- monoclinic ordered Sc$_{0.5}$In$_{0.5}$N (No. 12), -0.5% biaxial strain parallel to (001): GGA-PBEsol distance from Sc to its farthest first-shell neighbor 2.289 angstrom, relative change in the (001) interplanar spacing 0.398 %
- SiGe (P-6m2), at 1.5 GPa: Tersoff (force field) mean atomic volume 20.9 Å³ per atom
- cubic ordered Rb$_{0.75}$Na$_{0.25}$LiS (No. 215): WC (remark: doubtful: it includes the strain energy of another functional's geometry) enthalpy of formation -0.93 eV atom⁻¹
- rhombohedral ordered PbS$_{0.75}$Se$_{0.125}$Te$_{0.125}$ (No. 166): PET-OMAD-S (machine-learned potential) G$_{VRH}$ 25.28 GPa, E$_{Hill}$ 65.11 GPa, C$_{11}$ 84.53 GPa, C$_{12}$ 27.65 GPa, C$_{13}$ 42.15 GPa, C$_{33}$ 67.61 GPa
- orthorhombic SiO$_{2}$ (No. 46), pressurized to 8 GPa: PET-OMAD-S (machine-learned potential) mean atomic volume 12.4 Å³ per atom [lab value: SiO2 (P3221) at ambient pressure: volume = 12.56 Å³/atom (diffraction)]
- NiSi2 (Fm-3m), at 12 GPa: GGA-PBE (remark: without LO-TO splitting) highest optical phonon frequency at Γ 358 1/cm
- semi-Heusler CuMnSb, cell parameters taken from MnPtSb: GGA-PBE density of states within about 0.2 eV of the Fermi energy 0.443 states/eV per atom, average Fermi velocity 5.357 10⁵ m/s, spin polarisation near the Fermi level -16.35 %, max. atomic spin moment m$_{s}$ 4.428 Bohr magnetons [lab value: unstrained CuMnSb (cubic half-Heusler, F-43m): ordered moment = 3.9 μB (for Mn)]
- rhombohedral AuInCu$_{6}$S$_{4}$ (No. 148), -0.5% biaxial strain parallel to (10$\bar{1}$0): GGA-PBEsol (remark: doubtful: the cells may differ in a second way, such as a distortion that only some of them made, so their differences needn't come from the stated change) mean atomic volume 16.0 Å³ per atom
- monoclinic In$_{3}$AsSb$_{2}$ (No. 8), P1-type order, 50% pairs of dissimilar atoms: SevenNet-l3i5 (machine-learned potential) mean atomic volume 34.2 Å³ per atom
- monoclinic ordered Ta$_{1.5}$Nb$_{1.5}$CN$_{2}$ (No. 8): r²SCAN density of states within about 0.4 eV of the Fermi energy 0.323 states/eV per atom
- trigonal Mn$_{12}$Nd$_{2}$P$_{7}$ (No. 147): GGA-PBE enthalpy of formation -0.61 eV atom⁻¹
- rock salt LiH, uniaxial [111] strain of +1.6%: GGA-PBEsol cell length a 3.993 angstrom, calculated density 0.830 g/cc, average nearest-neighbor distance 1.996 angstrom, shortest center-to-vertex distance in the H coordination polyhedron 1.996 angstrom, distance from H to its farthest first-shell neighbor 1.996 angstrom, mean transverse normal strain -0.057 % [lab value: unstrained LiH (Fm-3m): density = 0.772 g/cm³; unstrained LiH (rock-salt, Fm-3m): a = 4.083 Å (298 K, natural lithium, x-ray diffraction)]
- δ-NbN, pressurized to 1.5 GPa: GGA-PBEsol density of states within about 0.2 eV of the Fermi energy 0.476 states/eV per atom, average Fermi velocity 8.484 10⁵ m/s
- monoclinic ordered Sn$_{0.5}$GeSi$_{1.5}$N$_{4}$ (No. 6), +2.4% biaxial strain parallel to (001): GLLB-SC m$_{e}$* 0.34 mₑ
- cubic Al$_{3}$Co (No. 221), uniaxial [111] strain of -1.5%: MEAM (force field) E$_{strained}$ − E$_{unstrained}$ 1.685 meV/atom, uniaxial stress σ (positive in tension) -2.595 GPa
- orthorhombic Sn$_{2}$Ag$_{3}$Pd$_{3}$ (No. 25), -2.4% equibiaxial strain in (100), other strain components zero: PET-MAD-S 1.6 (machine-learned potential) E$_{strained}$ − E$_{unstrained}$ 15.96 meV/atom, mean biaxial stress (tension positive) -6.546 GPa